Computed values

MgB4 (space group Pnma) by HSEsol -> calculated min. direct gap 1.16 eV
columbite calcium metaniobate by BLYP -> atomic volume 13.5 A^3/atom; vs measured: volume 12.41 Å³/atom (diffraction)
ferroelectric lithium metaniobate by RPBE -> shear modulus of a randomly oriented polycrystal 41.9 GPa, aggregate Young's modulus 109 GPa, isotropic Poisson ratio ν 0.295, c$_{11}$ 161 GPa, c$_{12}$ 51.4 GPa, c$_{13}$ 45.4 GPa; vs measured: shear modulus 68 GPa, Young's modulus 170 GPa, Poisson's ratio 0.25, C11 201.8 GPa (single crystal, congruent composition), C12 53 GPa (single crystal), C13 75 GPa (single crystal, constant field)
L12 NbRh$_{3}$, on the r2SCAN structure by RPA -> ΔE$_{f}$ -0.55 eV atom⁻¹
lanthanum(III) phosphate (space group P2$_{1}$/c, no. 14) by PBEsol, Reuss's bound at 300 K, on the crystal relaxed again in that -> B$_{0}$ 105 GPa; vs measured: bulk modulus 125 GPa (single crystal, high-pressure single-crystal X-ray diffraction)
PrNi (space group Cmcm, no. 63) by revTPSS -> atomic volume 21.5 A^3/atom; vs measured: volume 22.06 Å³/atom (diffraction)
YAu2 (space group I4/mmm) by r2SCAN0 -> unit-cell edge length a 3.714 Å, lattice constant c 9.000 Å; vs measured: a = 3.691, c = 8.959 Å (MoSi2 type)
ZnWO4 (space group P2/c) by HSE06+D3 (remark: the highest of several in any direction) -> long-wavelength LO phonon frequency ω$_{LO}$ 938 cm^-1